First-principles data

r²SCAN predicts that Pd₂Au₃ (space group P3̄m1) has a volume of 16 Å³/atom. r²SCAN gives CaLa₃Fe₂Ti₂P₂N₆ (space group P4mm) a volume of 15 Å³/atom. r²SCAN gives Mn3FeGe3 (space group P4/nmm) a volume of 15 Å³/atom. r²SCAN+U predicts that Cd₂NiO₃ (space group P3̄m1) has a volume of 12 Å³/atom. r²SCAN+rVV10 predicts that NiHf₂GeTe₅ (space group P3̄m1) has a volume of 28 Å³/atom. r²SCAN+U gives DyNiPtO₄ (space group C2) a volume of 11 Å³/atom. r²SCAN predicts that Cr3C2 (space group Pnma) (no spin) has a volume of 9 Å³/atom. Experiment gives Cr3C2 (Pnma) a volume of 9.02 Å³/atom (diffraction). r²SCAN gives orthorhombic ZnSiN2 (space group Pna21) a volume of 10 Å³/atom. r²SCAN predicts that CuSi3 (space group Cmmm) has a volume of 18 Å³/atom. r²SCAN gives ScTi₄Mn₂ (space group I4/mmm) a volume of 17 Å³/atom. r²SCAN+rVV10 gives MgGeAs2 (space group P3m1) a volume of 23 Å³/atom. r²SCAN+rVV10 predicts that Fe₂PdSb₆ (space group P2₁) has a volume of 21 Å³/atom.